Crystal & Symmetry & Case & Method & Theoretical band gap [eV] & experiment \\
\hline
Sb₂Te₃ (diantimony tritelluride) & No. 166 & freestanding sheet, 3 layers & LDA & 0.23 & bulk Sb2Te3 (rhombohedral, R-3m): band gap = 0.3 eV \\
Si3GeSn2 & P3m1 & (11-20) surface, 8.4 Å film, hydrogen-capped & HSE06 & 1.82 & - \\
Ge₂SbScSe₅ & No. 156 & - & r2SCAN+rVV10 & 0.69 & - \\
LiIn(110) surface & No. 221 & 9.4 Å film & r2SCAN & 0.00 & - \\
Co₂Cu₂In₃Al₃ & No. 6 & - & LDA & 0.00 & - \\
MgAg₃(100) surface & No. 139 & 6.1 Å film & r2SCAN & 0.00 & - \\
GeSi₂N₄(010) surface & No. 11 & 7.4 Å film & HSE06@PBE & 2.24 & - \\
ordered Zr₀.₅Ti₀.₅O₂(100) surface & No. 31 & 3.9 Å film & HSE06 & 5.91 & bulk Zr0.5Ti0.5O2 (alloy, Pbcn): band gap = 3.65 eV (diffuse reflectance at room temperature) \\
hexagonal trilithium antimonide(0001) surface & - & 12.5 Å film & PBE & 0.87 & bulk Li3Sb (α, Na3As type, P63/mmc): band gap = 1.0 eV (thermal gap, approximate) \\
Pt₂Si₃(0001) surface & No. 194 & 18.2 Å film & revPBE+SOC & 0.00 & - \\
CuPt-ordered GaP₀.₅As₀.₅(112̄0) surface & No. 160 & 6.0 Å film & HSE06@PBE & 0.99 & bulk GaP0.5As0.5 (alloy, F-43m): band gap = 2.05 eV \\
Ru₂CoNi₃Al₆(010) surface & No. 65 & 12.5 Å film & PBE & 0.00 & - \\
AgCu2Sn2 & C2/m & (100) surface, 11.6 Å film & PBE & 0.00 & - \\
Rb₂MgZnF₆ & No. 123 & - & mBJ & 7.33 & - \\
C (carbon) & No. 227 & (110)-oriented surface, 6.3 Å film, hydrogen-capped & r2SCAN+rVV10 & 2.64 & bulk C (diamond, Fd-3m): band gap = 5.5 eV \\
vacancy-ordered double perovskite cesium hexaiodozirconate & - & - & WC & 1.63 & - \\